| Crystal | Space group | System | observed | Functional | Remark | Result |
|---|---|---|---|---|---|---|
| galena (lead(II) sulfide) | Fm-3m | neutral sulfur vacancy (V_{S}), supercell of 32 atoms | - | vdW-DF | doubtful | net spin moment of the cell 0.136 μB; largest spin moment on one atom 0.015 μB |
| r-BN | R3m | sheet, 4 layers | - | rVV10 | doubtful | ionization energy 5.91 eV |
| GaAl2BSb4 | P3m1 | - | - | PBEsol | - | density of states within about 0.4 eV of the Fermi level 0.079 states/eV per atom |
| PdNiGe2 | Pmc21 | (010) surface, 18.0 Å film | - | optB88-vdW | - | work function 4.34 eV |
| RhCo | R-3m | - | - | MACE-MPA-0 (machine-learned potential) | - | volume 13.0 Å³/atom |
| Fe2Ni3 | R-3m | - | - | EAM (force field) | without LO-TO splitting | top optical phonon 449 cm-1 |
| ZrFePdSi2 | I-4m2 | - | - | PBE | - | lattice constant a 3.861 Å; lattice constant c 9.968 Å; density 6.922 g/cm³; mean distance to the nearest neighbour 2.461 Å; shortest distance between two atoms 2.326 Å |
| Cr5Te8 | P-3m1 | - | - | PW91 | - | density of states within about 0.4 eV of the Fermi level 0.432 states/eV per atom; spin polarisation near the Fermi level 66.01 %; largest spin moment on one atom 2.922 μB |
| hcp iridium | - | gold substitutional (Au_{Ir}), 1 in every 36 substituted | - | PET-OMat-S (machine-learned potential) | - | substitution energy 1.25 eV |
| Ni3Cu3Sn2 | P-6m2 | silver incorporated on the copper sublattice (Ag_{Cu}), 11.1% Ag doping | - | PBE | - | density of states within about 0.4 eV of the Fermi level 0.577 states/eV per atom |
| Cs4PF(100) slab | Pmn21 | d_slab = 5.7 Å | - | PBEsol | doubtful | density of states within about 0.2 eV of the Fermi level 0.433 states/eV per atom |
| epsilon-indium(III) sulfide(0001) slab | - | d_slab = 8.9 Å | - | PBEsol | doubtful: it includes the strain energy of another functional's geometry | surface energy 0.10 J/m2 |
| Al2BN3(100) slab | Cmc21 | d_slab = 4.5 Å | - | PBE | - | mean distance to the nearest neighbour 1.690 Å; distance between the film's outermost nuclei 2.701 Å; shortest distance between two atoms 1.605 Å |
| NbCrGe | P-62m | (10-10) surface, 17.4 Å film | - | PBEsol | doubtful | mean distance to the nearest neighbour 2.494 Å; distance between the film's outermost nuclei 15.82 Å; shortest distance between two atoms 2.358 Å |
| CaIn2Si2 | P2 | germanium incorporated on the silicon sublattice (Ge_{Si}) (5-fold site), 1 in every 12 substituted | - | PBE | doubtful: it includes the strain energy of another functional's geometry | substitution energy -0.42 eV |
| trirutile Ta2VO6 | - | neutral vanadium vacancy (Vac_{V}), supercell of 36 atoms | - | PBE | - | net spin moment of the cell 6.997 μB; largest spin moment on one atom 2.041 μB |
| PdNiGe | P4/nmm | - | - | PET-OMat-S (machine-learned potential) | - | energy of formation -0.46 eV/atom |
| anti-CdI2-type silver subfluoride | - | - | formation enthalpy -211 kJ/mol (298.15 K) | r²SCAN | - | energy of formation -0.86 eV/atom |
| Fe3Sn | P63/mmc | Bi substituting for Sn, 1 in 6 | - | PBEsol | - | substitution energy 1.36 eV |
| monoclinic zirconium dioxide(010) slab | - | d_slab = 5.2 Å | bulk ZrO2 (monoclinic, P21/c): smallest direct gap 5.3 eV (electron energy loss spectroscopy) | HSE06@PBE | - | computed smallest direct gap 3.694 eV |
| WTe2 | Pmn21 | sheet, 3 layers | WTe2 (Pmn21): work function 4.9 eV ((001) face, laser ARPES) | r2SCAN+rVV10 | - | work function 4.63 eV |
| NaLiTa2O6 | R3 | neutral lithium-on-sodium antisite defect (Li_{Na}), supercell size: 40 atoms, reference: pure elements | - | PBE | doubtful: it includes the strain energy of another functional's geometry | defect formation energy -0.37 eV |
| InGaAlP3(010) slab | Imm2 | d_slab = 7.9 Å | - | BLYP+D3 | - | computed smallest direct gap 1.678 eV |
| Mg2ZnCd3O6 | Cm | - | - | SevenNet-0 (machine-learned potential) | - | shear modulus (Hill average) 29.06 GPa; Young's modulus (Hill average) 79.76 GPa; highest zone-centre vibration of the computed cell 528.7 cm⁻¹; energy of mixing from MgZn2O3 and MgCd2O3 in the Cm structure -3.439 meV/atom; Poisson's ratio (Hill average) 0.372; longitudinal speed of sound in a polycrystal 5.226 km/s |
| cubic titanium carbide(001) slab | - | d_slab = 10.7 Å | TiC (Fm-3m): mean surface energy 1.19 J/m² (face) | WC | doubtful: it includes the strain energy of another functional's geometry | surface energy 1.90 J/m2 |
| Ta6SnPb | Pm-3 | germanium incorporated on the lead sublattice (Ge_{Pb}), 1 in every 4 substituted | - | PBEsol | - | lattice constant a 5.264 Å; mean distance from the doped site to its 12 nearest neighbours 2.856 Å; change in volume per atom -1.201 % |
| gamma-stannous fluoride(001) slab | P41212 | d_slab = 6.2 Å | - | PET-OMAD-S (machine-learned potential) | - | surface energy 0.38 J/m2 |
| Sr2ZrTiO6 | I4/m | (100) surface, 5.6 Å film | - | PBE | doubtful: it includes the strain energy of another functional's geometry | surface energy 0.90 J/m2 |
| sodium hydrogen sulfide(100) slab | P21/m | d_slab = 11.3 Å | - | LDA | - | electron affinity 2.18 eV |
| Ag2CuSn | Pmm2 | gold incorporated on the copper sublattice (Au_{Cu}), 25% Au doping | - | WC | - | density of states within about 0.4 eV of the Fermi level 0.264 states/eV per atom |
| hexagonal gallium phosphide | - | - | GaP (P63mc): band gap 2.19 eV (nanostructure, film, 10 K, photoluminescence excitation) | HSE06@PBE | - | computed smallest direct gap 2.161 eV |
| Li3PSe2S2 | Fmm2 | - | - | PBE+D3(BJ) | doubtful | mean electron mass 1.17 m_e |